Crystal & Symmetry & Theory & Remark & E$_f$ [eV/atom] & measured \\
\hline
Br12 Hf1 W1 Zr2 & R$\bar{3}$m & DFT-LDA & - & -1.17 & - \\
strontium aluminum tin oxide (SrAl$_2$SnO$_6$) & P4/mmm & SevenNet-l3i5 (machine-learned potential) & - & -2.25 & - \\
Ba$_3$ZrPbSnO$_9$ & Amm2 & TPSS & doubtful: it includes the strain energy of another functional's geometry & -2.49 & - \\
NbTe2 & P63/mmc & PBE+D3(BJ) & - & -0.45 & - \\
zinc-blende GaP & - & DFT (PBE) & - & -0.43 & formation enthalpy = -102.5 kJ/mol (cubic, 298 K) \\
GaSbTe3 & Cc & PBE+D3(BJ) & doubtful: it includes the strain energy of another functional's geometry & -0.08 & - \\
InGaS3 & R32 & r2SCAN+D3(BJ) & doubtful: it includes the strain energy of another functional's geometry & -0.77 & - \\
Pd5Co3Ni2 & Cmmm & MACE-MPA-0 (machine-learned potential) & - & 0.05 & - \\
Ca$_2$ZrGeO$_6$ & Amm2 & DFT (PBEsol) & - & -2.76 & - \\
Ta$_2$Zr$_3$Al intermetallic & R32 & PET-OMat-S (machine-learned potential) & - & 0.06 & - \\
barium lithium tin selenide (BaLi$_2$SnSe$_4$) & P$\bar{4}$2c & PET-OMat-S (machine-learned potential) & - & -1.03 & - \\
scandium gallium nitride (Sc$_5$GaN$_6$) & P2/m & SevenNet-l3i5+D3(BJ) (machine-learned potential) & - & -1.78 & - \\
CdI2-type PdTe$_2$ & - & PET-MAD-S 1.6 (machine-learned potential) & doubtful: it includes the strain energy of another functional's geometry & -0.35 & formation enthalpy = -75.75 kJ/mol (298.15 K, solution calorimetry) \\
PbSn intermetallic & Pm$\bar{3}$m & DFT (r2SCAN) & - & 0.16 & - \\
Zn$_2$Sn$_2$GeO$_8$ & C2/m & DFT (PBEsol) & - & -1.62 & - \\
Ga$_3$B$_3$N$_4$As$_2$ & P3m1 & MACE-MPA-0 (machine-learned potential) & doubtful: it includes the strain energy of another functional's geometry & 0.17 & - \\
titanium palladium silicide (TiPdSi$_2$) & P4/mmm & DFT (PBEsol) & - & -0.58 & - \\
H$_2$TaBiS$_6$ & R3 & SevenNet-l3i5 (machine-learned potential) & doubtful: it includes the strain energy of another functional's geometry & -0.04 & - \\
BaRhAgIn$_2$ intermetallic & I4mm & LAK & doubtful: it includes the strain energy of another functional's geometry & -0.29 & - \\
InBNSb & R3m & DFT (PBE) & - & 0.14 & - \\
zirconium molybdenum oxide (ZrMoO$_5$) & I4mm & DFT-LDA & doubtful: it includes the strain energy of another functional's geometry & -2.72 & - \\
MnBN$_2$ & P$\bar{6}$m2 & DFT (r2SCAN) & doubtful: it includes the strain energy of another functional's geometry & 0.06 & - \\
TaNbCN & Pm & DFT-LDA & - & -0.49 & - \\
LaTaSe4 & Cmc21 & DFT (PBE) & - & -1.11 & - \\
ZrAg5Sn2 & Pmm2 & MACE-MPA-0 (machine-learned potential) & - & -0.06 & - \\
SbNbS$_4$ & P$\bar{6}$m2 & r2SCAN+rVV10 & doubtful: it includes the strain energy of another functional's geometry & -0.57 & - \\
gallium lutetium oxide (GaLuO$_3$) & R32 & DFT (PBEsol) & doubtful: it includes the strain energy of another functional's geometry & -2.65 & - \\
MnFePt2Ni4 & Pmmm & DFT-LDA & - & -0.12 & - \\
tin hafnium molybdenum sulfide (SnHf$_2$MoS$_8$) & P3m1 & optB88-vdW & - & -1.21 & - \\
hexagonal Mg$_2$Ni & P6$_2$22 & DFT-LDA & - & -0.18 & formation enthalpy = -36.3 kJ/mol (calorimetry) \\
MoVS$_2$Se$_2$ & P3m1 & DFT-LDA & doubtful: it includes the strain energy of another functional's geometry & -0.91 & - \\
Pb2SbPO6 & Pmm2 & DFT (PBEsol) & - & -1.44 & - \\